Task: estimate the PBE result for GeO2 (germanium dioxide) (P4_12_12, no. 92) (pressurized to 4 GPa).
Answer: volume 13.4 Å³/atom
In experiments on GeO2 (P42/mnm) at ambient pressure, the volume is 9.21 Å³/atom (diffraction).

Task: estimate the HSE06 result for Hg2ZnS2Se (I-4m2, no. 119).
Answer: computed band gap 0.85 eV

Task: estimate the PBEsol result for Ru2CrAg2 (I4/mmm, no. 139) (pressurized to 7.5 GPa).
Answer: density 11.25 g/cm³, mean distance to the nearest neighbour 2.603 Å and mean distance from the Ru site to its 12 nearest neighbours 2.671 Å

Task: estimate the MACE-MPA-0 (machine-learned potential) result for TiSiO4 (C2).
Answer: volume 18.4 Å³/atom

Q: What does r2SCAN give for pre-perovskite PbTiO3 (I4/m)?
A: The volume is 14.7 Å³/atom.
When it is measured, the volume is 14.65 Å³/atom (293 K, diffraction).

Q: What does PBE give for Y2CdZrO6 (P2_1/c, no. 14)?
A: The volume is 14.1 Å³/atom.

Q: What does PET-MAD-S 1.6 (machine-learned potential) give for HfZrTi2O8 (Cmm2) (-0.5% uniaxial strain along [100])?
A: The energy relative to the unstrained cell is 0.356 meV/atom and the uniaxial stress, positive in tension is -2.000 GPa.

Task: estimate the MACE-MPA-0 (machine-learned potential) result for SrMnBi2 (I-4m2, no. 119) (ε_[110] = +0.75%, uniaxial).
Answer: volume 30.6 Å³/atom
Measurements on unstrained SrMnBi2 (I4/mmm) find a volume of 30.32 Å³/atom (diffraction).

Task: estimate the PBE result for CuPt-ordered GaP0.5As0.5 (in the Al2PAs lattice).
Answer: mean electron mass 0.06 m_e

Task: estimate the LDA result for SnGe3SeTe3 (Cm, no. 8) (remark: doubtful: it includes the strain energy of another functional's geometry).
Answer: energy of formation -0.14 eV/atom

Task: estimate the r2SCAN+SOC result for WGeSi (I4mm) (at 6 GPa).
Answer: computed band gap 0.00 eV

Task: estimate the HSE03 result for Ce2ZrO6 (I4/mmm).
Answer: computed band gap 3.20 eV

Q: What does LDA give for spinel In2CdS4?
A: The mean electron mass is 0.11 m_e.
Measurements on it find an electron mass of 0.17 m_e (Faraday effect).

Q: What does PBEsol give for SrFe2ZrO6 (P4/mmm, no. 123) (pressurized to 8 GPa)?
A: The volume is 9.8 Å³/atom.

Task: estimate the PBE+U result for LiLaMnO4 (P4/nmm).
Answer: computed gap between filled and empty bands at the mesh's k-points, which can be wider than the band gap (0 if under 0.1 eV) 0.00 eV

Task: estimate the GW (G₀W₀@PBE) result for ordered AlSb0.5As0.5 (P-4m2, no. 115).
Answer: computed smallest direct gap 1.367 eV